Computed values

## Cd1 Mg1 O3 Zn1 (P3m1, No. 156)
PBEsol results
remark: doubtful
⟨ε∞⟩: 5.077

## β-NaFeO2-type magnesium silicon nitride(010) surface, 16.2 Å film
rev-vdW-DF2 results
ionization potential (IP): 5.74 eV

## TaNbO5 (P21/m), F substituting for O (next to 1 Nb and 1 Ta), 1 in 20
PBE results
substitutional energy: 0.23 eV

## MnP-type PdGe (Pnma)
PBEsol results
density: 9.397 g/cc
nearest-neighbor distance averaged over all atoms: 2.484 Å
cell length a: 5.721 Å
lattice parameter b: 3.567 Å
unit-cell edge length c: 6.202 Å
average distance from Pd to its 10 nearest neighbors: 2.720 Å
measured: a = 5.782, b = 3.481, c = 6.259 Å (diffraction, on the paper's own axes)

## Hf1 Mo1 N2 (P-6m2, No. 187)
PBE results
lowest zone-center optical phonon frequency (negative if imaginary): 147.6 cm⁻¹

## Co2GaAl (P4/mmm), (110) surface, 6.1 Å film
LDA results
mean density of states in a window of roughly ±0.2 eV centred on EF: 0.967 states/eV per atom

## ordered InSb0.5As0.5 (P-4m2, No. 115)
PBE results
bulk modulus B0: 42 GPa

## ordered In0.5Ga0.25Al0.25P (R3m, No. 160), neutral antisite phosphorus on the gallium sublattice (P_Ga), 32-atom cell
PBE results
calculated energy gap between occupied and unoccupied states: 0.000 eV

## Hf1 O6 Sn1 Sr2(100) surface (I4/m, No. 87), 8.7 Å film
PBE results
calculated min. direct gap: 2.475 eV

## Pb1 Se1 Sn4 Te4(110) surface (I4mm, No. 107), 6.4 Å film
PBE results
surface energy: 0.06 J/m^2

## In4BAs2Sb3 (Cm), neutral In-on-As antisite (site 2 of 2), 30-atom cell
PBEsol results
mean density of states in a window of roughly ±0.4 eV centred on EF: 0.246 states/eV per atom

## Ta1 W2(001) surface (Fmmm, No. 69), 20.2 Å film
EAM (force field) results
surface energy: 2.52 J/m^2

## Ge4 H1, atomically thin sheet, with F for the outermost H
HSE06 results
ionization potential (IP): 7.50 eV

## α-quartz silica(10-10) surface (P3_121, No. 152), 15.9 Å film
PBE results
EA: 4.95 eV
measured: SiO2 (amorphous): electron affinity 0.9 eV (298 K)

## ZrS3 (zirconium trisulfide), atomically thin sheet
HSE06 results
EA: 4.52 eV

## Fe2 Mn1 Ni1 (Pmmm, No. 47)
PBE results
remark: doubtful
magnetic moment per atom: 0.60 Bohr magnetons per atom

## C1 O2 Si2, aluminum substituting for silicon (Al_Si) in a sheet, 1 in 8
PBE results
remark: doubtful
workfunction: 6.97 eV

## ordered Hg0.5Zn0.5Se0.5Te0.5 (R3m, No. 160)
Stillinger-Weber (force field) results
remark: without LO-TO splitting
highest phonon wavenumber at q = 0 (without LO–TO splitting): 291 cm⁻¹

## Ge1 N4 Si2(010) surface (P2_1/m, No. 11), 7.4 Å film
PBEsol results
surface energy: 2.59 J/m^2

## SnSi2Ge3 (P3m1), (11-20) surface, 4.1 Å film, hydrogen-capped
r2SCAN results
ionization potential (IP): 5.12 eV

## Al2O3 (aluminum oxide) (R3m, No. 160), (11-20) slab, 9.1 Å film
PET-OMAD-S (machine-learned potential) results
surface energy: 1.65 J/m^2
measured: Al2O3 (phase not stated): mean surface energy 0.905 J/m² (face)

## Bi1 Sb3 Se1 Te5 (Cm, No. 8), iodine substituting for tellurium (I_Te) (site 2 of 5), 1 in 15
PBE+D3(BJ) results
cell length a: 7.535 Å
lattice parameter b: 4.282 Å
unit-cell edge length c: 19.63 Å
⟨dNN⟩ (dopant site, 3-fold coordination): 3.190 Å
ΔV/V (per-atom volumes): 0.956 %

## Hf1 N3 Nb1 Zr1(11-20) surface (P3m1, No. 156), 9.6 Å film
r2SCAN results
remark: doubtful: it includes the strain energy of another functional's geometry
surface energy: 2.53 J/m^2

## B2 N1 P1(11-20) surface (R3m, No. 160), 5.8 Å film
HSE06 results
calculated band-gap energy: 2.06 eV